BiTeCl [P6_3mc, #186] by PBE → ΔH_f -0.6 eV atom⁻¹ [expt.: formation enthalpy -165 kJ/mol (give or take 0.023, at 298 K, from vapour pressures)]
CsInI2 [Fm-3m, #225] by r²SCAN+rVV10 → ΔH_f -1.1 eV atom⁻¹
PtBrCl [Cm, #8] by HSE06+D3 → ΔH_f -0.4 eV atom⁻¹
RbNaCdSe2 [P3m1, #156] by r²SCAN+rVV10 → ΔH_f -1.1 eV atom⁻¹
BaCrO3 [R-3m, #166] by r²SCAN → ΔH_f -2.6 eV atom⁻¹
La2ZnSb4 [P-4m2] by PBE → ΔH_f -0.8 eV atom⁻¹
CsFeZrTe3 [Cmcm, #63] by r²SCAN → ΔH_f -0.9 eV atom⁻¹
CsTaCl6 [R-3] by r²SCAN+rVV10 → ΔH_f -1.9 eV atom⁻¹ [expt.: CsTaCl6 (phase not stated): formation enthalpy -1410 kJ/mol (single crystal, 298 K)]
RbYSe2 [P6_3/mmc, #194] by r²SCAN+rVV10 → ΔH_f -2.0 eV atom⁻¹
RbSb2Se4 [P-1] by r²SCAN+rVV10 → ΔH_f -0.6 eV atom⁻¹
Ra2LuSbO6 [Fm-3m, #225] by r²SCAN → ΔH_f -2.9 eV atom⁻¹
Pd5SbP [P4/mmm] by r²SCAN → ΔH_f -0.5 eV atom⁻¹
Ba2NiSbO6 [R-3m, #166] by r²SCAN+U → ΔH_f -2.2 eV atom⁻¹
BaHfSiO5 [C2/c, #15] by PBE → ΔH_f -3.1 eV atom⁻¹
Eu2Rh3Au [R-3m] by r²SCAN → ΔH_f -0.6 eV atom⁻¹
Ca2LuNbO6 [R3, #146] by r²SCANh → ΔH_f -3.4 eV atom⁻¹
Na2PdH4 [I4/mmm] by r²SCAN → ΔH_f -0.3 eV atom⁻¹
Y3CoPd2Pb3 [P-62m] by r²SCAN → ΔH_f -0.6 eV atom⁻¹
NaVF3 [R3c, #161] by r²SCAN → ΔH_f -3.0 eV atom⁻¹
LiNiO2 [P2_1/c, #14] by r²SCAN+U → ΔH_f -1.5 eV atom⁻¹ [expt.: LiNiO2 (R-3m): formation enthalpy -593.2 kJ/mol, or -1.537 eV/atom (powder, 298 K, high-temperature oxide melt drop solution calorimetry)]
LiMnF4 [P2_1/c, #14] by PBE → ΔH_f -2.6 eV atom⁻¹
GdPd2Bi [I4/mmm, #139] by r²SCAN → ΔH_f -0.7 eV atom⁻¹
Sm2RhZn [Fm-3m, #225] by PBE → ΔH_f -0.5 eV atom⁻¹
Mg2Sb2O5 [C2/c] by PBE → ΔH_f -1.9 eV atom⁻¹
Rb2HgSiTe4 [I-42m, #121] by HSE06 → ΔH_f -0.6 eV atom⁻¹
Ga2S3 [P6_122, #178] by HSEsol → ΔH_f -0.8 eV atom⁻¹ [expt.: Ga2S3 (Cc): formation enthalpy -122.8 kcal/mol (298 K)]
PrAg4Zn [F-43m, #216] by r²SCAN → ΔH_f -0.1 eV atom⁻¹
BaBeTiO4 [P-3, #147] by r²SCAN → ΔH_f -3.2 eV atom⁻¹
Ag2MoO4 [Fd-3m, #227] by r²SCAN+rVV10 → ΔH_f -1.3 eV atom⁻¹ [expt.: formation enthalpy -840.6 kJ/mol (298.15 K)]
PdPtZn2Sb2 [P-4m2, #115] by r²SCAN → ΔH_f -0.3 eV atom⁻¹
Li4CoFe3O8 [P1, #1] by r²SCAN+U → ΔH_f -1.8 eV atom⁻¹
Rb2SrSbI [P4/nmm, #129] by optB86b-vdW → ΔH_f -1.1 eV atom⁻¹